Calculated properties

| compound | symmetry | case | functional | remark | result | experimental value |
|---|---|---|---|---|---|---|
| GdLuO3 | P-3m1 | superlattice period 2 + 2 | MVS | - | calculated energy band gap 4.69 eV | - |
| DyVO4 | I41/amd | - | HSEsol | - | maximum local spin moment 4.945 μB | ordered moment 9 μB (for Dy, 1.85 K) |
| A15 IrV3 | - | - | PBEsol+DMFT | - | calculated energy band gap 0.00 eV | band gap 0 eV (A15, a metal, no gap) |
| CHfNZr | P-3m1 | superlattice period 4 + 4 | r²SCAN | - | V/N 12.3 A^3/atom | - |
| Heusler Co2MnSn | - | - | SOGGA | - | magnetic moment 1.25 μB/atom | saturation moment per atom 1.27 μB (saturation magnetisation) |
| BaCuInMg2 | I4mm | - | MACE-MPA-0 (machine-learned potential) | - | bulk elastic modulus 32 GPa | - |
| chalcopyrite CuGaSe2 | I-42d | - | TASK | - | calculated energy band gap 1.02 eV | band gap 1.63 eV |
| CdZr3 | Pm-3n | - | revTPSS | doubtful: it includes the strain energy of another functional's geometry | formation energy -0.11 eV atom⁻¹ | - |
| ordered BaZr0.5Ti0.5O3 | P4mm | superlattice period 2 + 2 | MS-PBEl | doubtful | hole eff. mass (directional harmonic avg.) 1.506 m_e | - |
| MoRh2Ta | P4/mmm | superlattice period 3 + 3 | r²SCAN | - | formation energy -0.32 eV atom⁻¹ | - |
| ordered PtTe0.5Se0.5S | P3m1 | superlattice period 2 + 2 | OFR2 | - | density of states within about 0.4 eV of the Fermi energy 0.242 states/eV per atom | - |
| AuFeNiPd3 | Pmmm | superlattice period 1 + 1 | GAM | doubtful: it includes the strain energy of another functional's geometry | formation energy 0.00 eV atom⁻¹ | - |
| GeNiTi | Pnma | - | PET-OMat-S (machine-learned potential) | - | formation energy -0.66 eV atom⁻¹ | - |
| CoFeTa2Zr2 | P42_12 | superlattice period 1 + 1 | MS2 | - | density of states within about 0.4 eV of the Fermi energy 1.102 states/eV per atom | - |
| InCrFCl2 | P4/mmm | - | CHGNet 0.3.0 (machine-learned potential) | - | V/N 23.0 A^3/atom | - |
| AlMgY4Zn2 | P4/mmm | superlattice period 2 + 2 | PET-OMAD-S (machine-learned potential) | - | V/N 23.2 A^3/atom | - |
| Mg2Zn4S4TeSe | Cm | - | mTASK | - | calculated energy band gap 2.75 eV | - |
| CCr2N | P-6m2 | superlattice period 1 + 1 | PBEsol | - | density of states within about 0.4 eV of the Fermi energy 0.495 states/eV per atom | - |
| CsRbHfF4Br2 | Cm | 1 + 1 superlattice | r²SCAN | - | CBM effective mass 2.56 m_e | - |
| ordered Cr2As0.5P0.5 | P4/nmm | superlattice period 2 + 2 | r²SCAN | not the ground state; doubtful | Voigt–Reuss–Hill shear modulus 57.82 GPa; isotropic Young's modulus in the Voigt–Reuss–Hill (VRH) scheme 141.8 GPa; orbital part of the moment on the most strongly magnetic element -0.006 μB; Voigt-Reuss-Hill Poisson ratio ν_VRH 0.226; aggregate compressional wave velocity VP 5.430 km s⁻¹; S-wave velocity of the polycrystalline material 3.229 km s⁻¹ | - |
| HfAuGa | F-43m | - | r²SCAN | - | formation energy -0.59 eV atom⁻¹ | - |
| AgAl2LaPd2 | P-3m1 | - | N12 | - | formation energy -0.65 eV atom⁻¹ | - |
| ordered Cs0.5K0.5VN2 | F-43m | - | HSE06 | doubtful | hole eff. mass (directional harmonic avg.) 0.289 m_e | - |
| GeW3 | Pm-3n | - | LAK | - | formation energy 0.19 eV atom⁻¹ | - |